MgCu2N2 (space group P-3m1) by PBE => c33 135.0 GPa, c44 56.79 GPa, Poisson's ratio ν_H in the Hill approximation 0.315, longitudinal wave speed c_L in a polycrystal 5.781 km s⁻¹, isotropic aggregate V_S 3.005 km s⁻¹, Debye temperature from elastic constants 455.0 K
aluminum arsenide, -3% equibiaxial strain in (001), other strain components zero by HSE06@PBE => calculated E_g^dir 3.010 eV [experimental value: unstrained AlAs (zincblende, F-43m): smallest direct gap = 3.03 eV (300 K, excitonic gap, high impurity content, photoluminescence)]
tetragonal CuFe6Ni (space group No. 123) by PBEsol => N(E) within ~0.2 eV of E_F 0.945 states/eV per atom, spin polarization near E_F -45.78 %, largest atomic spin magnetic moment 2.628 μ_B
rhombohedral AlC2V (space group No. 160) by PBE => lattice constant a 3.274 Å, unit-cell edge length c 15.42 Å, ρ 3.548 g/cm3, average nearest-neighbor distance ⟨d_NN⟩ 1.905 Å
LiFePO4 (space group Pnma), -3% biaxial strain in the (001) plane by PBEsol (remark: not the ground state) => cell volume per atom 9.8 Å³/atom [experimental value: unstrained LiFePO4 (Pnma): volume = 10.41 Å³/atom (293 K, diffraction)]
TaWO5 (space group Amm2) by PBE+rVV10L (remark: doubtful: it includes the strain energy of another functional's geometry) => ΔE_f -2.44 eV/atom
hexagonal MoSe2Te2Ti (space group No. 187), (0001) biaxial strain, ε = +0.8% by PBE+D3(BJ) => lattice constant a 3.436 Å, unit-cell edge length c 13.25 Å, ρ 6.826 g/cm3, average nearest-neighbor distance ⟨d_NN⟩ 2.651 Å, minimum first-shell coordination distance d_min of Ti 2.739 Å, longest Ti–neighbour distance in the first coordination sphere 2.739 Å
tetragonal AgGe2Y2 (space group No. 127) by PBE => lattice constant a 7.150 Å, unit-cell edge length c 4.275 Å, ρ 6.548 g/cm3, average nearest-neighbor distance ⟨d_NN⟩ 2.761 Å, minimum first-shell coordination distance d_min of Ag 2.818 Å, longest Ag–neighbour distance in the first coordination sphere 2.818 Å
monoclinic AlB2GaN4 (space group No. 8), under uniaxial strain of +3% in the [001] direction by PBEsol => wavenumber of the lowest-lying optical phonon at the Brillouin zone centre (negative if imaginary) 187.0 cm-1, average ε_∞ 5.237, long-wavelength refractive index n_∞ averaged over polarisation directions 2.288
monoclinic Ge2HfIrSi2 (space group No. 5), at 5 gigapascals by PET-OMat-S (machine-learned potential) => cell volume per atom 15.3 Å³/atom
In5Al2P2As5 (space group R3m) by r2SCAN => calculated E_g^dir 0.732 eV
trigonal NTiW (space group No. 156) by PBEsol => wavenumber of the lowest-lying optical phonon at the Brillouin zone centre (negative if imaginary) 179.1 cm-1
TiO2 (space group Pbcn), on the lattice of SnO2 by PBE => calculated E_g^dir 2.209 eV [experimental value: unstrained TiO2 (anatase, I41/amd): smallest direct gap = 3.5 eV]
trigonal tantalum hemicarbide (space group No. 162) by MACE-MPA-0 (machine-learned potential) => ΔE_f -0.59 eV/atom [experimental value: Ta2C (P-3m1): formation enthalpy = -203 kJ/mol (298 K)]
rhombohedral germanium selenide (space group No. 160) by PBE => c33 36.00 GPa, c44 28.60 GPa, Poisson's ratio ν_H in the Hill approximation 0.219, longitudinal wave speed c_L in a polycrystal 3.616 km s⁻¹, isotropic aggregate V_S 2.169 km s⁻¹, Debye temperature from elastic constants 249.5 K
orthorhombic AgLiO6Ta2 (space group No. 65), at 6 gigapascals by CHGNet 0.3.0 (machine-learned potential) => cell volume per atom 11.7 Å³/atom